How well do first-principles methods describe Sr2FeO4 (I4/mmm)?

Lattice constant a: calculated: PBE 3.868 Å | measured: 3.846 Å (1.8 K, neutron powder diffraction); 3.863 Å (300 K, synchrotron powder X-ray diffraction)
Lattice constant c: calculated: PBE 12.44 Å | measured: 12.374 Å (1.8 K, neutron powder diffraction); 12.391 Å (300 K, synchrotron powder X-ray diffraction)